Computed values

| Compound | Symmetry | System | Functional | Remark | Result | observed |
|---|---|---|---|---|---|---|
| Ge4Te3I2 | Cm | - | r2SCAN+D4 | - | density 5.48 g/cm³ | - |
| K2SnH6 (potassium tin hydride) | Fm-3m, No. 225 | - | G0W0 with spin-orbit coupling | - | calculated band gap 3.50 eV | - |
| Heusler LiPd2Ge | Fm-3m | - | DFT (r2SCAN) | - | share of sunlight that a flat surface absorbs 29 %; plasmonic quality −ε1/ε2 at 633 nm 1.27; reflectance at 633 nm 66 %; transmittance of daylight through a film 10 nm thick 56 %; contrast of the reflectance between polarisations at 633 nm 0 points; ratio of the second-greatest to the greatest of the three principal plasma energies 1 | - |
| KCu3S2 | C2/m | - | HSE06 with spin-orbit coupling | - | calculated band gap 1.53 eV | band gap 1.46 eV (powder, UV-vis absorption) |
| Zr3C2 (zirconium carbide) | Fddd, No. 70 | - | DFT (PBEsol) | - | mean linear thermal expansion at 300 K in the full quasi-harmonic approximation by PBEsol 5.0 10⁻⁶/K; share of the other modes' expansion at 300 K that stiffening modes cancel, by PBEsol 0.0 % | - |
| LiAlSi (lithium aluminum silicide) | P4/nmm, No. 129 | - | linear response in PBEsol | - | electron-phonon coupling λ 0.37 | - |
| Mo2Al3B10 (molybdenum aluminum boride) | R-3m, No. 166 | - | DFT (r2SCAN) | - | volume 8.7 Å³/atom | - |
| PbSiTeO6 | P312, No. 149 | - | hybrid DFT (HSE06) | - | energy of formation -1.64 eV/atom | - |
| Li4BN5 | C2/m, No. 12 | - | hybrid DFT (HSE06) | - | calculated least direct gap 4.12 eV; density 1.68 g/cm³ | - |
| BiSe (bismuth selenide) | Fm-3m, No. 225 | - | r2SCAN+rVV10 | - | energy of formation -0.15 eV/atom | BiSe (P-3m1): formation enthalpy -44 kJ/mol, or -0.228 eV/atom (298.15 K, solution calorimetry) |
| CaGeP2S6 | P21/c, No. 14 | - | r2SCAN+rVV10 | - | density 2.82 g/cm³; energy above competing phases 28 meV/atom; cohesive energy 3.94 eV/atom | - |
| TlPbTeBr | Cmcm | - | r2SCAN+rVV10 | - | calculated band gap 1.24 eV | - |
| HfZrCl6 | P-31m | - | r2SCAN+rVV10 | - | volume 25.9 Å³/atom | - |
| LiAsO2 | P21, No. 4 | - | DFT (r2SCAN) | - | electronic permittivity 3.22; lowest optical vibration at Γ 111 cm⁻¹; highest vibration at Γ, with the longitudinal shift 884 cm⁻¹ | - |
| BaNi2Ge | Pmmn | - | DFT (PBEsol) | - | resistivity at 300 K of a square wire 8 nm wide 21.8 μΩ cm | - |
| CdGa2I2Br6 | P-3 | - | DFT (r2SCAN) | - | electron mass in the lightest direction 0.48 mₑ; electron mass in the heaviest direction 1.65 mₑ; density-of-states mass of the electrons 0.65 mₑ; electrons' distance to the next band at their edge 1.04 eV; electrons' least distance to the next band, among the states near their edge 0.90 eV; hole mass in the lightest direction 10.34 mₑ | - |
| hexagonal InGaO3 | P63/mmc | - | r2SCAN+rVV10 | - | static permittivity 11.6 | - |
| ZnBrCl | Pna21, No. 33 | temperature: 300 | Boltzmann equation in PET-OMAD, on a structure that the potential relaxed and DFT didn't | - | mean lattice thermal conductivity at 300 K by the Boltzmann equation in a learned potential 0.64 W/(m K); lattice thermal conductivity in its best direction at 300 K by the Boltzmann equation in a learned potential 0.73 W/(m K); lattice thermal conductivity in its worst direction at 300 K by the Boltzmann equation in a learned potential 0.48 W/(m K); ratio of the best direction's lattice thermal conductivity to the worst's at 300 K by the Boltzmann equation in a learned potential 1.50; mean lattice thermal conductivity with one isotope of each element at 300 K by the Boltzmann equation in a learned potential 0.64 W/(m K); mean width of the phonons, as a share of their frequency, at 300 K by the Boltzmann equation in a learned potential 5.0 % | - |
| Ba-Sr-Pt compound BaSrPt | R3m, No. 160 | - | DFT (PBEsol) | - | phonon-limited resistivity at 300 K along the best direction 29.70 μΩ cm; ratio of the highest to the lowest resistivity by direction 1.02; phonon-limited resistivity at 77 K by Ziman's formula 6.87 μΩ cm; rise of the phonon-limited resistivity with temperature at 300 K 0.34 % per K; Drude lifetime of the electrons at 300 K 31.1 fs; plasma energy in PBEsol 2.29 eV | - |
| Ba-Rh-Sn compound BaRh4Sn6 | P-6m2, No. 187 | - | DFT (r2SCAN) | - | density 9.12 g/cm³; energy above competing phases 67 meV/atom; cohesive energy 4.44 eV/atom; states at Fermi level 0.41 per eV per atom | - |
| Pa3Te (protactinium telluride) | Pm-3m, No. 221 | - | DFT (r2SCAN) | - | density 14.28 g/cm³; energy above competing phases 33 meV/atom; cohesive energy 5.76 eV/atom; states at Fermi level 1.08 per eV per atom | - |
| AcBO3 | R3m, No. 160 | - | r2SCAN+rVV10 | - | static permittivity 12.9 | - |
| Ba2Pb | P42/mnm | - | rev-vdW-DF2 | - | net moment 0.00 μB/atom | - |
| SrH2 (strontium hydride) | Fm-3m, No. 225 | - | r2SCAN+rVV10 | - | net moment 0.00 μB/atom | - |
| Nb2K2Si3O12 | P213, No. 198 | - | DFT (r2SCAN) | - | static permittivity 15.5 | - |
| rammelsbergite (NiAs2) | Pnnm | - | r2SCAN+rVV10 | - | energy of formation -0.30 eV/atom | - |
| MgNiAs | Pnma | - | DFT (r2SCAN) | - | width of the hyperbolic range of photon energy 0.00 eV; chroma C* 6; lightness L* 69; redness a* -3; yellowness b* -5; least plasma energy over polarisations 2.39 eV | - |
| B2O3 | P32 | - | DFT (r2SCAN) | without LO-TO splitting | top optical phonon 1289 cm-1 | - |
| ZrCa2Si3O10 | P-1, No. 2 | - | DFT (r2SCAN) | - | net moment 0.00 μB/atom | - |
| AlBr2F | Immm | - | r2SCAN+rVV10 | - | density 4.10 g/cm³; energy above competing phases 48 meV/atom; cohesive energy 3.97 eV/atom | - |
| Ba2ThMn2Sb4 (barium thorium manganese antimonide) | C2/m, No. 12 | - | DFT (r2SCAN) | - | density 6.22 g/cm³; energy above competing phases 19 meV/atom; cohesive energy 3.93 eV/atom | - |
| In2AlF9 (indium aluminum fluoride) | P321, No. 150 | - | r2SCAN, of the electrons alone, at long wavelengths | - | refractive index 1.405; birefringence 0.004 | - |